| compound | space group | system | measured | theory | remark | result |
|---|---|---|---|---|---|---|
| Au3CuAg2 | C2/m | +1.5% uniaxial strain along [010] | - | GGA-PBEsol | - | density of states within about 0.2 eV of the Fermi energy 0.262 states/eV per atom; E_strain 0.505 meV per atom; longitudinal stress in uniaxial tension (+) or compression (−) 0.705 GPa |
| BaCaMgTe3 | Cmcm | +1.5% biaxial strain in the (100) plane | - | r²SCAN | - | atomic volume 35.7 Å³/atom |
| AlFBrI | R3m, #160 | - | - | BEEF-vdW | - | calculated band gap 1.07 eV |
| ZnCdO2 | P4/mmm, #123 | [001] axis strained by +3.6%, remaining dimensions unchanged | - | HSE06 | without LO-TO splitting | highest phonon wavenumber at q = 0 (without LO–TO splitting) 419 1/cm |
| ZrNi6Si4 | P-6m2, #187 | - | - | MACE-MPA-0 (machine-learned potential) | - | shear modulus (VRH average) 79.08 GPa; Young's modulus (Voigt–Reuss–Hill average) 206.0 GPa; second-order elastic constant C11 270.9 GPa; second-order elastic constant C12 120.1 GPa; second-order elastic constant C13 135.8 GPa; second-order elastic constant C33 238.8 GPa |
| BaAg3Si | I4mm, #107 | - | - | PET-OMAD-S (machine-learned potential) | - | atomic volume 22.3 Å³/atom |
| Ta3Nb2Mo | Cmmm, #65 | - | - | LDA | doubtful: it includes the strain energy of another functional's geometry | ΔE_mix vs. Cmmm Nb5Mo and Cmmm Ta5Mo -17.93 meV per atom |
| Pd5Ni | P4/mmm | - | - | HISS | doubtful | lowest zone-centre optic mode frequency (negative when imaginary) -150.2 1/cm |
| BaMgB2O5 | C2, #5 | under biaxial strain of +1% in the (100) plane | - | r²SCAN | - | E_strain 0.899 meV per atom; mean in-plane normal stress in the tension-positive convention 1.095 GPa |
| Mg3BeSe2Te2 | R3m, #160 | - | - | HSE06 | - | calculated smallest direct gap 2.507 eV |
| Al3PSb2 | P3m1, #156 | - | - | SevenNet-l3i5 (machine-learned potential) | - | atomic volume 26.7 Å³/atom |
| CuInBi | P63mc, #186 | - | - | MS2 | doubtful: it includes the strain energy of another functional's geometry | enthalpy of formation 0.11 eV per atom |
| BaCuP | P63/mmc, #194 | - | - | r²SCAN | - | density of states within about 0.2 eV of the Fermi energy 0.109 states/eV per atom |
| RbK2LaBr6 | R3 | - | - | r²SCAN | - | low-frequency dielectric constant 5.2 |
| BN | F-43m, #216 | +2% uniaxial strain parallel to [001] | unstrained BN (hexagonal layered (hBN), P63/mmc): size of the birefringence 0.9 (single crystal, at 250 nm, optically negative, imaging spectroscopic ellipsometry); unstrained BN (zincblende, F-43m): electronic permittivity 4.5, refractive index 2.117 (nominally at 540-590 nm) | LDA | - | average ε_∞ 4.546; directionally averaged long-wavelength refractive index 2.132; birefringence n_∥ − n_⊥ relative to the optic axis 0.026 |
| Mo2SiP | Pmn21, #31 | - | - | HSE06 | - | enthalpy of formation -0.46 eV per atom |
| Cu2InAlSeS3 | P1, #1 | - | - | GGA-PBEsol | - | lowest zone-centre optic mode frequency (negative when imaginary) 67.55 1/cm |
| antiperovskite Y3TlC | - | - | - | PET-OMAD-S (machine-learned potential) | - | atomic volume 23.0 Å³/atom |
| SrNb2Au2 | I4/mmm | - | - | HSE06 | - | atomic volume 22.1 Å³/atom |
| CdAlSiN3 | P21, #4 | under biaxial strain of -1.5% in the (100) plane | - | r²SCAN | - | E_strain 6.120 meV per atom; mean in-plane normal stress in the tension-positive convention -5.793 GPa |
| NiSn4 | I4/mmm, #139 | under biaxial strain of +1.2% in the (001) plane | - | r²SCAN | - | strain along the (001) plane normal -0.605 % |
| Nb4Ru3Mo2 | P-3m1 | - | - | GGA-PBEsol | - | shear modulus (VRH average) 91.92 GPa; Young's modulus (Voigt–Reuss–Hill average) 245.3 GPa; second-order elastic constant C11 370.2 GPa; second-order elastic constant C12 186.2 GPa; second-order elastic constant C13 188.8 GPa; second-order elastic constant C33 350.6 GPa |
| CoGaF6 | R-3, #148 | - | - | CHGNet 0.3.0 (machine-learned potential) | - | atomic volume 12.4 Å³/atom |
| Bi4Se3O4 | Amm2, #38 | - | - | SevenNet-l3i5 (machine-learned potential) | - | atomic volume 20.1 Å³/atom |